Simulation summary

NiAu$_2$Zn (No. 225) by r²SCAN → nearest neighbours (Au–Zn) 2.67 Å, nearest neighbours (Ni–Au) 2.67 Å
KNaCdSnS$_4$ (No. 82) by r2SCAN+rVV10 → distance to the next valence band 0.41 eV
Sc2MgMn (P4/mmm) by r²SCAN → states at the Fermi level 0.92 per eV per atom
Ba$_2$Au$_3$SnSb$_4$ (No. 115) by r2SCAN+rVV10 → mean Bader basin volume (Ba) 27.9 Å³, mean Bader basin volume (Au) 27.0 Å³, mean Bader basin volume (Sn) 27.0 Å³, mean Bader basin volume (Sb) 28.6 Å³
La$_{12}$Ni$_6$Sn (No. 204) by r²SCAN → states at Fermi level with spin-orbit coupling 1.07 per eV per atom
Hf$_3$AuC$_2$ (No. 194) by r²SCAN → formation energy -0.91 eV/atom
Pd$_9$In$_2$Bi (No. 123) by r²SCAN → mean Bader charge (Pd) -0.27 e, mean Bader charge (In) 0.85 e, mean Bader charge (Bi) 0.72 e
TlAgCa$_2$Cl$_6$ (No. 146) by r2SCAN+rVV10 → electron density of states mass 1.0 m_e, effective density of conduction states at 300 K 2.5e+19 per cm³, distance to the next conduction band 1.17 eV, hole mass 23 m_e, hole density of states mass 25 m_e, effective density of valence states at 300 K 3.1e+21 per cm³
Cu12Sb4S13 (I-43m) by r²SCAN → interband ε2 (0.5 eV) 11, interband ε2 (0.75 eV) 4.7, interband ε2 (1 eV) 2.6, interband ε2 (1.25 eV) 2.0, interband ε2 (1.5 eV) 1.1, interband ε2 (2 eV) 5.1
HfPd7P2 (I4/mmm) by r²SCAN → electrons per atom (filled shells, Hf 5d) 2.7, band centre from the Fermi level (filled shells, Hf 5d) -3.73 eV, electrons per atom (filled shells, Pd 4d) 9.2, band centre from the Fermi level (filled shells, Pd 4d) -3.82 eV, electrons per atom (filled shells, P 3p) 3.6, band centre from the Fermi level (filled shells, P 3p) -5.37 eV
Cs$_2$TiP$_4$O$_{13}$ (No. 2) by r²SCAN → volume 16.0 Å³/atom; vs experiment: volume 15.60 Å³/atom (diffraction)
LaY$_5$Al$_4$ (No. 123) by r²SCAN → width of hyperbolic range 0.00 eV, mean interband ε2 from 800 to 2500 nm 34
Ba$_2$SrCaRh (No. 123) by r²SCAN → net magnetic moment 0.14 μB/atom
AgZn (No. 65) by r²SCAN → interband ε2 (0.5 eV) 22, interband ε2 (0.75 eV) 8.7, interband ε2 (1 eV) 4.5, interband ε2 (1.25 eV) 4.9, interband ε2 (1.5 eV) 4.3, interband ε2 (2 eV) 8.1
SrFe$_2$AmO$_6$ (No. 31) by r2SCAN+U → volume 11.8 Å³/atom
ThCr2Si2-type SrPd2Sb2 (I4/mmm) by r²SCAN → states at the Fermi level per eV per atom of its element (Sr 4d) 0.27, states at the Fermi level per eV per atom of its element (Pd 4d) 0.26, states at the Fermi level per eV per atom of its element (Sb 5s) 0.042, states at the Fermi level per eV per atom of its element (Sb 5p) 0.38
BaCe$_2$O$_4$ (No. 62) by r2SCAN+U → nearest neighbours (Ce–O) 2.34 Å, nearest neighbours (Ba–O) 2.79 Å
La$_3$Ru$_2$Ge$_7$ (No. 65), ruthenium-99 Mössbauer spectra by r²SCAN → isomer shift against Ru metal (Ru) -0.32 mm/s, quadrupole coupling (Ru) -0.14 mm/s, field gradient Vzz (Ru) -1.78 ×10²¹ V/m², field gradient's asymmetry (Ru) 0.71
Mg$_2$IrCu (No. 123) by r²SCAN → interband ε2 (0.5 eV) 39, interband ε2 (0.75 eV) 24, interband ε2 (1 eV) 19, interband ε2 (1.25 eV) 20, interband ε2 (1.5 eV) 19, interband ε2 (2 eV) 13
Sc2NiRhAl4 (Amm2) by r²SCAN → volume 16.4 Å³/atom
AgAu$_7$Ga$_2$ (No. 139) by r²SCAN → volume 18.2 Å³/atom
Pt5GaP (P4/mmm) by r²SCAN → elastic constant (C11) 314 GPa, elastic constant (C12) 234 GPa, elastic constant (C13) 170 GPa, elastic constant (C33) 355 GPa, elastic constant (C44) 64.3 GPa, elastic constant (C66) 136 GPa
CaMg14TiO16 (P4/mmm) by r2SCAN+U → mean Bader charge (Ca) 1.47 e, mean Bader charge (Mg) 1.74 e, mean Bader charge (Ti) 1.51 e, mean Bader charge (O) -1.71 e
In2GaCrO6 (R3) by r2SCAN+U → gap slope with pressure 7.2 meV/GPa, calculated gap slope with log volume -1.35 eV, calculated least direct gap slope with log volume -2.24 eV, log moment slope with log volume 0.16, hydrostatic bulk modulus 188 GPa